With r2SCAN meta-GGA, we obtain for a (130) slab of W3CoB3 in #63 (spin polarisation off) an E_vac − E_F of 4.88 eV.
With r2SCAN+rVV10, we obtain for MoP2 in #36 an a-axis plasma frequency of 2.06 eV, an unscreened plasma frequency along b of 1.83 eV, a c-axis plasma frequency of 2.40 eV and a free-carrier plasma frequency along the direction where it is highest of 2.40 eV.
With r2SCAN+U, we obtain for a (0001) slab of ilmenite-type ZnTiO3 in #148 a specific surface energy of 0.72 J m-2.
With r2SCAN meta-GGA, we obtain for InGeO2 in R-3m an atomic volume of 14.6 Å³/atom.
Calculations on Hg4SeS3 in #31 with r2SCAN+rVV10 yield a ΔE_f of -0.20 eV per atom.
Calculations on Mg2FeTa2O8 in #15 with r2SCAN+U yield a MFP above which phonons contribute half of κ_L at 300 K from the Boltzmann transport equation with r²SCAN+U of 28.8 nm and a four-phonon scattering fraction for heat-carrying modes at 300 K from the Boltzmann transport equation with r2SCAN+U of 5.0 %.
With r2SCAN meta-GGA, we obtain for the (01-15) surface of Sr3ZnO4 in R-3c a specific surface energy of 0.93 J m-2.
Calculations on BaMg2O3 in #71 with Boltzmann equation in r2SCAN yield a fractional contribution of intermode tunnelling to κ_ph at T = 300 K from the phonon Boltzmann equation in r2SCAN of 4.06 %, a highest-to-lowest directional ratio of lattice thermal conductivity κ_l at 300 K obtained by solving the BTE with r2SCAN force constants of 1.41, a lattice thermal conductivity along the least conductive direction at 300 K (BTE, r2SCAN) of 7.90 W m-1 K-1, a mean relative phonon linewidth at 300 K (BTE, r2SCAN) of 1.84 % and a Tr(κ_L)/3 at 300 K from DFT (r2SCAN) and the Boltzmann transport equation of 9.53 W m-1 K-1.
Calculations on a (101) slab of Sr2CeO4 in #55 with r2SCAN meta-GGA yield a specific surface energy of 0.94 J m-2.
With r2SCAN+rVV10, we obtain for Sn5SbTe4 in I4/mmm an a-axis plasma frequency of 3.31 eV, an unscreened plasma frequency along b of 3.31 eV, a c-axis plasma frequency of 2.46 eV and a free-carrier plasma frequency along the direction where it is highest of 3.31 eV.
Experiment gives MgSe (Fm-3m) a formation enthalpy of -293 kJ/mol, or -1.52 eV/atom (powder, tabulated experimental enthalpy). With HSE06 hybrid DFT, we obtain for B3 MgSe a ΔE_f of -1.41 eV per atom.
Calculations on La2InSb4 in P-4m2 with DFT (PBEsol) yield a shear modulus G of 30 GPa and a Young modulus of 77 GPa.